La2S2Se (Immm)
functional: hybrid DFT (HSE06)
calculated smallest direct gap: 3.115 eV

SiSn (P-6m2), at a pressure of 1 GPa
functional: SCAN0
remark: doubtful: the cell may not be fully relaxed
calculated smallest direct gap: 1.521 eV

In2Ga3AlP6 (P3m1)
functional: DFT (LDA)
calculated smallest direct gap: 0.672 eV

ZnO, +2.4% (10-10) biaxial strain
functional: DFT (r2SCAN)
calculated smallest direct gap: 1.121 eV
measured: unstrained ZnO (P63mc): band gap 3.37 eV (300 K)

Tl2ZrF6 (P-3m1), at a pressure of 5 GPa
functional: hybrid DFT (HSE06)
calculated smallest direct gap: 6.109 eV

NaAsSe2 (R-3m)
functional: LC-ωPBE
calculated smallest direct gap: 6.049 eV
measured: NaAsSe2 (Pc): band gap 1.75 eV (powder, optical absorption edge)

Sc6WO12 (R-3), shear strain of +1.8% between the [1-100] and [0001] directions
functional: DFT (r2SCAN)
calculated smallest direct gap: 3.752 eV

SnSi7 (I-42m)
functional: hybrid DFT (HSE06)
calculated smallest direct gap: 1.195 eV

MgGa2Se3Te (P1), uniaxially strained by +1.5% along [010], zero transverse strain
functional: hybrid DFT (HSE06)
calculated smallest direct gap: 2.532 eV

FeSi-type RuSi, -1% uniaxial strain parallel to [110]
functional: DFT (PBEsol)
calculated smallest direct gap: 0.331 eV
measured: unstrained RuSi (P213): band gap 0.31 eV (activated resistivity)

MgGa2O4 (Cmcm), fixed MgAl2O4 cell
functional: r2SCANh
calculated smallest direct gap: 5.793 eV

HfZr2S2Se4 (P3m1), -0.75% (0001) biaxial strain
functional: GLLB-SC
calculated smallest direct gap: 1.676 eV

HgF (I4/mmm)
functional: hybrid DFT (HSE06)
calculated smallest direct gap: 3.629 eV

InAl2NP2 (P3m1)
functional: PBE0
calculated smallest direct gap: 1.524 eV

Ca2GeSe4 (Ama2)
functional: DFT (r2SCAN)
calculated smallest direct gap: 2.013 eV

BaLiN (I4mm)
functional: revM11
calculated smallest direct gap: 6.704 eV